Computed values

rhombohedral ZrSn2S3Se3 [R3] by r2SCAN+rVV10 => calculated band gap 0.65 eV
tetragonal Ac2HfN2S2 [I4/mmm], +1.5% uniaxial strain along [001] by HSE06 => calculated band gap 1.97 eV
orthorhombic Hg2Cd3Se4Te [Imm2], -2% biaxial strain in the (100) plane by HSE06 => calculated band gap 0.53 eV
orthorhombic Ti3TaCo4Ge4 [Pmm2] by HISS => calculated band gap 0.00 eV
trigonal MnN2Se2 [P-3m1], -3% biaxial strain in the (0001) plane by vdW-DF2 => calculated band gap 0.00 eV
tetragonal Nb5Mn4Co [P4/mmm] by PBEsol => calculated band gap 0.00 eV
monoclinic PtVMoTe6 [Cm] by HSE06 => calculated band gap 0.00 eV
rhombohedral TlAgMnSnBr6 [R3] by HSE06 => calculated band gap 3.09 eV
monoclinic C2H8NO2P [P21/c] by LDA => calculated band gap 5.06 eV
trigonal In4NP2Sb [P3m1], P3m1 order with 30% unlike pairs by HSE06 => calculated band gap 0.00 eV
Sc6AlN7 [I4/mmm], at 6 GPa by HSE06 => calculated band gap 0.93 eV
tetragonal AgSbH6 [I4/mmm] by HSE06 => calculated band gap 0.00 eV
orthorhombic Mg6Pd2AlGa [Pmm2], -0.5% uniaxial strain along [010] by vdW-DF-cx => calculated band gap 0.00 eV
wakefieldite (yttrium orthovanadate), +2% biaxial strain in the (100) plane by SCAN+rVV10 => calculated band gap 3.33 eV [experiment: unstrained YVO4 (I41/amd): optical gap 3.7 eV (powder, 295 K, inflection point of the photoluminescence excitation edge)]
trigonal Zr2Sn2S5Se3 [P3m1], at 2 GPa by TASK => calculated band gap 1.18 eV
Ne [Im-3m], +3% biaxial strain in the (001) plane by LDA => calculated band gap 11.98 eV [experiment: unstrained Ne (solid, Fm-3m): band gap 21.4 eV (single crystal)]
triclinic C22H12N2O2S [P-1], at 4 GPa by r2SCAN+D3(BJ) => calculated band gap 0.67 eV
tetragonal InBi (indium bismuthide) [P4/mmm] by HSE06 => calculated band gap 0.00 eV
tetragonal AgIn3P2Se2 [P-4m2] by M06-SX => calculated band gap 1.05 eV
tetragonal Rb2TlCl5 [I4mm] by AM05 => calculated band gap 2.25 eV
tetragonal Hf5FeZn4 [P4/mmm] by HSE06 => calculated band gap 0.00 eV
trigonal Zr3SSe3Te2 [P3m1], -1.2% biaxial strain in the (0001) plane by rev-vdW-DF2 => calculated band gap 0.00 eV
WVSi4C6 [P3m1] by r2SCAN => calculated band gap 0.00 eV
tetragonal Rb3NaS2 [P-4m2], on the lattice of Cs3NaS2 by HSE06 => calculated band gap 2.49 eV
CoGeNi2Si4 [Pmm2] by r2SCAN => calculated band gap 0.00 eV
β-As2Te3 [R-3m], +1.5% biaxial strain in the (0001) plane by HSE06+D3 => calculated band gap 0.30 eV [experiment: unstrained As2Te3 (monoclinic, C2/m): band gap 1.0 eV (0 K)]
trigonal CsHgTlCl6 [P312], +2% uniaxial strain along [11-20] by HSE06 => calculated band gap 3.33 eV
tetragonal Ni2CuAl [P4/mmm] by LDA+SOC => calculated band gap 0.00 eV
orthorhombic Sn4S3Se [Amm2], at 3 GPa by vdW-DF3-opt2 (remark: doubtful: the gap is so narrow that the bands may be crossed or inverted) => calculated band gap 0.02 eV [experiment: SnS0.75Se0.25 (alloy, orthorhombic, Pnma): smallest direct gap 1.2 eV (film, UV-Vis transmission)]
Bi3SbTe6 [R-3m] by PBE0-1/3 => calculated band gap 1.60 eV
tetragonal Ca3Ag2Ga [P4/mmm], +2% biaxial strain in the (100) plane, other dimensions held by HISS => calculated band gap 0.00 eV
rhombohedral CsIrF6 [R-3m], +1.5% uniaxial strain along [0001], other dimensions held by MN15-L => calculated band gap 0.00 eV